DFT results

C5H8NO3PS (P21/c), external pressure of 1.5 GPa / r²SCAN+D3(BJ) (remark: doubtful: two programs disagree under rVV10) / lattice constant b: 10.58 angstrom / lattice constant c: 8.916 angstrom
C26H16 (P-1), external pressure of 1.5 GPa / r²SCAN+D3(BJ) / lattice constant b: 6.880 angstrom / lattice constant c: 15.81 angstrom / ρ_calc: 1.602 g cm⁻³ / average nearest-neighbour interatomic distance: 1.157 angstrom / distance from carbon to the closest atom in its first coordination shell: 1.081 angstrom / maximum first-shell C–neighbour separation r_max: 1.453 angstrom [experimental value: C26H16 (P-1): a = 6.292, b = 7.673, c = 16.424 Å (single crystal, 123 K, single-crystal X-ray diffraction, on the paper's own axes)]
RbAg3I6 (Cmmm), external pressure of 6 GPa / DFT-r2SCAN (remark: doubtful) / lattice constant b: 15.60 angstrom
C14H14N4O6 (P-1), +3% uniaxial deformation along [100] / r²SCAN+D3(BJ) / lattice constant b: 7.303 angstrom / lattice constant c: 12.35 angstrom / ρ_calc: 1.663 g cm⁻³ / average nearest-neighbour interatomic distance: 1.135 angstrom / distance from oxygen to the closest atom in its first coordination shell: 1.239 angstrom / maximum first-shell O–neighbour separation r_max: 1.269 angstrom [experimental value: C14H14N4O6 (P-1): a = 3.671, b = 7.603, c = 12.478 Å (single crystal, 100 K, single-crystal X-ray diffraction, on the paper's own axes)]
C18H10Cl2 (P-1) / r²SCAN+D3(BJ) / lattice constant b: 8.542 angstrom / lattice constant c: 19.44 angstrom / ρ_calc: 1.602 g cm⁻³ / average nearest-neighbour interatomic distance: 1.209 angstrom / distance from hydrogen to the closest atom in its first coordination shell: 1.080 angstrom / maximum first-shell H–neighbour separation r_max: 1.084 angstrom [experimental value: a = 3.861, b = 8.664, c = 19.686 Å (single crystal, 293 K, single-crystal X-ray diffraction, on the paper's own axes)]
PtAuF4 (C2/m) / DFT-PBEsol (remark: doubtful) / lattice constant b: 6.593 angstrom / lattice constant c: 4.322 angstrom / Au-site bond length averaged over the 6 nearest neighbours: 2.388 angstrom
C16H22O8 (P-1), external pressure of 1 GPa / r²SCAN+D3(BJ) / lattice constant b: 7.370 angstrom / lattice constant c: 9.013 angstrom / ρ_calc: 1.458 g cm⁻³ / average nearest-neighbour interatomic distance: 1.142 angstrom / distance from oxygen to the closest atom in its first coordination shell: 1.209 angstrom / maximum first-shell O–neighbour separation r_max: 1.458 angstrom [experimental value: C16H22O8 (P-1): a = 7.752, b = 9.354, c = 6.814 Å (293 K, X-ray diffraction, on the paper's own axes)]
C14H22Cl2Cu2N4O2 (P-1) / r²SCAN+D3(BJ) / lattice constant b: 8.260 angstrom / lattice constant c: 12.76 angstrom / ρ_calc: 1.852 g cm⁻³ / average nearest-neighbour interatomic distance: 1.232 angstrom / distance from nitrogen to the closest atom in its first coordination shell: 1.341 angstrom / maximum first-shell N–neighbour separation r_max: 1.449 angstrom
SbN2F5 (Immm) / HSE06+D3 (remark: doubtful: two programs disagree under rev-vdW-DF2) / lattice constant b: 7.790 angstrom / lattice constant c: 8.888 angstrom
C28H20F4N6 (P21/m) / rVV10 / lattice constant b: 22.88 angstrom / ρ_calc: 1.475 g cm⁻³ / average nearest-neighbour interatomic distance: 1.196 angstrom / lattice parameter β (conventional cell): 110.7 deg [experimental value: a = 6.585, b = 22.91, c = 8.31 Å (single crystal, 100 K, synchrotron single-crystal X-ray diffraction, on the paper's own axes)]
C5H3ClN2O2 (P1) / r²SCAN+D3(BJ) / lattice constant b: 5.804 angstrom / lattice constant c: 6.999 angstrom / ρ_calc: 1.802 g cm⁻³ / average nearest-neighbour interatomic distance: 1.226 angstrom / distance from nitrogen to the closest atom in its first coordination shell: 1.225 angstrom / maximum first-shell N–neighbour separation r_max: 1.330 angstrom [experimental value: a = 3.76, b = 5.864, c = 7.019 Å (single crystal, 100 K, single-crystal X-ray diffraction, on the paper's own axes)]
Pd2Cu7Sn3 (Imm2) / DFT-r2SCAN (remark: doubtful) / lattice constant b: 11.66 angstrom
CO2 (carbon dioxide) (Pnma) / HSE06+D3 / lattice constant b: 5.291 angstrom / lattice constant c: 3.783 angstrom / ρ_calc: 1.590 g cm⁻³ / average nearest-neighbour interatomic distance: 1.162 angstrom [experimental value: CO2 (solid, Pa-3): density = 1.56 g/cm³ (solid)]
C2H3N5O2 (P212121) / rVV10 / lattice constant b: 9.297 angstrom / lattice constant c: 14.12 angstrom / ρ_calc: 1.877 g cm⁻³ / average nearest-neighbour interatomic distance: 1.189 angstrom [experimental value: a = 3.607, b = 9.299, c = 14.057 Å (293 K, diffraction, on the paper's own axes)]
thiourea (CH4N2S) (Pnma) / r²SCAN+D3(BJ) / lattice constant b: 8.436 angstrom / lattice constant c: 5.369 angstrom / ρ_calc: 1.512 g cm⁻³ / average nearest-neighbour interatomic distance: 1.141 angstrom / distance from nitrogen to the closest atom in its first coordination shell: 1.012 angstrom / maximum first-shell N–neighbour separation r_max: 1.018 angstrom [experimental value: a = 7.657, b = 8.588, c = 5.485 Å (diffraction, on the paper's own axes)]
Ir2PtNiSi4 (Amm2) / DFT-r2SCAN (remark: doubtful) / lattice constant b: 5.940 angstrom
C16H12N8Te2 (P-1) / r²SCAN+D3(BJ) (remark: doubtful: two programs disagree under rVV10) / lattice constant b: 7.697 angstrom
RhNiPt2Al4 (Imm2) / DFT-r2SCAN / lattice constant b: 5.963 angstrom / ρ_calc: 10.15 g cm⁻³ / average nearest-neighbour interatomic distance: 2.567 angstrom / distance from aluminum to the closest atom in its first coordination shell: 2.533 angstrom / maximum first-shell Al–neighbour separation r_max: 3.134 angstrom
C10H4Cl4N2O2 (C2/c) / r²SCAN+D3(BJ) (remark: doubtful: two programs disagree under rVV10) / lattice constant b: 4.255 angstrom
C11H12FIN4O3 (P1) / r²SCAN+D3(BJ) / lattice constant b: 6.825 angstrom / lattice constant c: 8.990 angstrom / ρ_calc: 2.068 g cm⁻³ / average nearest-neighbour interatomic distance: 1.177 angstrom / distance from carbon to the closest atom in its first coordination shell: 1.075 angstrom / maximum first-shell C–neighbour separation r_max: 1.430 angstrom [experimental value: a = 5.26, b = 7.157, c = 9.013 Å (single crystal, 293 K, single-crystal X-ray diffraction, on the paper's own axes)]
Cu2Ir (Cmcm) / DFT-PBEsol (remark: doubtful) / lattice constant b: 13.53 angstrom
In2Te (Fmm2) / DFT-r2SCAN (remark: doubtful) / lattice constant b: 12.17 angstrom / lattice constant c: 7.147 angstrom / maximum first-shell In–neighbour separation r_max: 3.201 angstrom
Au7Ag2In2 (C2/m) / DFT-r2SCAN / lattice constant b: 9.816 angstrom / ρ_calc: 14.26 g cm⁻³ / average nearest-neighbour interatomic distance: 2.774 angstrom / lattice parameter β (conventional cell): 118.5 deg / distance from gold to the closest atom in its first coordination shell: 2.737 angstrom
Mn4GaZn (Cmmm) / DFT-r2SCAN (remark: doubtful) / lattice constant b: 8.866 angstrom
Sr2PdAuIn4 (Amm2) / DFT-r2SCAN / lattice constant b: 4.589 angstrom / ρ_calc: 7.711 g cm⁻³ / average nearest-neighbour interatomic distance: 2.901 angstrom
Mn4GaIn (Cmmm) / DFT-r2SCAN (remark: doubtful) / lattice constant b: 10.12 angstrom
C14H4I6N4 (P-1) / r²SCAN+D3(BJ) (remark: doubtful: two programs disagree under rVV10) / lattice constant b: 8.641 angstrom
C8H7NO2 (P21), external pressure of 0.5 GPa / r²SCAN+D3(BJ) / lattice constant b: 7.007 angstrom / lattice constant c: 12.17 angstrom / ρ_calc: 1.550 g cm⁻³ / average nearest-neighbour interatomic distance: 1.130 angstrom / distance from oxygen to the closest atom in its first coordination shell: 1.225 angstrom / maximum first-shell O–neighbour separation r_max: 1.227 angstrom
TaCo5 (Cmmm), (100)-layered antiferromagnetic order / DFT-PBEsol / lattice constant b: 10.59 angstrom / ρ_calc: 11.93 g cm⁻³ / average nearest-neighbour interatomic distance: 2.428 angstrom
WAg2Ni2 (C2/m), -3% biaxial strain in the (001) plane / DFT-r2SCAN (remark: doubtful) / lattice constant b: 3.219 angstrom / maximum first-shell W–neighbour separation r_max: 3.219 angstrom
hydrogen bromide phase III, (001) plane strained biaxially by -1.2% / r²SCAN+D3(BJ) / lattice constant b: 5.181 angstrom / ρ_calc: 3.109 g cm⁻³ / average nearest-neighbour interatomic distance: 1.450 angstrom / distance from bromine to the closest atom in its first coordination shell: 1.450 angstrom / maximum first-shell Br–neighbour separation r_max: 1.450 angstrom / strain perpendicular to the (001) plane: 0.816 % [experimental value: HBr (Cmc21): a = 6.12, b = 5.44, c = 5.614 Å (diffraction, on the paper's own axes); unstrained HBr (cubic, Fm-3m): density = 2.78 g/cm³ (100 K)]
C2H7N3O2 (P-1), external pressure of 1 GPa / r²SCAN+D3(BJ) / lattice constant b: 6.230 angstrom / ρ_calc: 1.697 g cm⁻³ / average nearest-neighbour interatomic distance: 1.126 angstrom / distance from nitrogen to the closest atom in its first coordination shell: 1.028 angstrom / maximum first-shell N–neighbour separation r_max: 1.450 angstrom / volume change: -3.923 % [experimental value: C2H7N3O2 (P-1): a = 4.345, b = 6.295, c = 8.543 Å (single crystal, 293 K, single-crystal X-ray diffraction, on the paper's own axes)]